Computed values

## CuAl2-type FeGe2, (110) in-plane biaxial strain of +1.6%
PBEsol+DMFT results
calculated band-gap energy: 0.00 eV
experiment: unstrained FeGe2 (I4/mcm): band gap = 0 eV (metallic, no gap)

## Al1 Ga3 N3 P1 (Pm), -1.6% strain applied along the [100] axis
r²SCAN results
maximum first-shell P–neighbour separation r_max: 2.261 angstrom
average Poisson strain: 0.336 %

## CsCl-type VRu
LDA results
electronic DOS in a window of about ±0.2 eV centered on the Fermi energy: 1.550 states/eV per atom
average electron speed at the Fermi level: 3.142 10⁵ m/s

## Hf1 Nb1 V4 (F-43m)
GGA-PBEsol results
electronic DOS in a window of about ±0.2 eV centered on the Fermi energy: 1.773 states/eV per atom

## ordered Zn0.75Hg0.25S (P-43m)
r²SCAN results
formation energy from the elements: -0.79 eV per atom

## Rh1 Sr2 Zn1 (Amm2)
HISS+SOC results
calculated band-gap energy: 0.00 eV

## In6P4SbAs (Cm), -3% biaxial strain in the (010) plane
SevenNet-0 (machine-learned potential) results
E_strained − E_unstrained: 12.47 meV per atom
average in-plane stress (tensile positive): -2.307 GPa

## V3 W5 (Im-3m), (110) in-plane biaxial strain of +1.5%
r²SCAN results
theoretical density: 14.78 g/cm³
average distance from each atom to its closest neighbor: 2.668 angstrom
minimum first-shell distance around W: 2.668 angstrom
maximum first-shell W–neighbour separation r_max: 2.721 angstrom
out-of-plane strain normal to (110): -1.460 %

## CdHg3ZnTe5 (R3m)
AM05 results
atomic volume: 33.6 A^3/atom

## Al1 Mo5 (Cmmm)
HSE results
atomic volume: 15.3 A^3/atom

## Mo1 Pt4 Ta1 (Pmmm)
HSE results
atomic volume: 15.3 A^3/atom

## Ag1 Cs1 Po1 (P4/nmm)
r²SCAN results
wavenumber of the lowest-lying optical phonon at the Brillouin zone centre (negative if imaginary): 16.46 1/cm